{"formula": "CuAl2-type Mn2B", "xc": "revTPSS", "formation energy per atom [eV/atom]": -0.48, "observed": "formation enthalpy = -91.6 kJ/mol, or -0.316 eV/atom (tetragonal, 298 K)"}
{"formula": "KYbSiS4", "sg": "P21", "xc": "DFT-PBEsol", "net spin moment [Bohr magnetons per atom]": 0.13}
{"formula": "rock-salt SrTe", "case": "geometry optimized at the r²SCAN+rVV10 level", "xc": "HISS", "theoretical band gap [eV]": 2.73, "observed": "smallest direct gap = 3.6 eV (optical spectroscopy)"}
{"formula": "spinel HgCr2Se4", "xc": "DFT-HSE06", "Cr spin moment [μB]": 3.03, "observed": "ordered moment = 3 μB (for Cr, 2 K, saturation magnetization per Cr ion)"}
{"formula": "MnNb2O6", "sg": "Pbcn", "xc": "BLYP", "static dielectric constant κ": 30.2, "observed": "static permittivity = 20.9 (ceramic, at 6.8 GHz)"}
{"formula": "MnB4", "sg": "P21/c", "xc": "optB88-vdW", "elastic stiffness constant C33 [GPa]": 515, "elastic stiffness constant C44 [GPa]": 226, "elastic stiffness constant C66 [GPa]": 218}
{"formula": "α-GeS", "case": "geometry optimized at the r²SCAN+rVV10 level", "xc": "r²SCAN+rVV10 with independent particles and G0W0's gap", "remark": "at long wavelengths", "n": 3.17, "Δn": 0.0637, "observed": "refractive index = 3.5 (single crystal, 298 K, zero-frequency limit, electronic part only)"}
{"formula": "Ba2Cu3O4Cl2", "sg": "I4/mmm", "xc": "r²SCANh", "theoretical band gap [eV]": 1.29}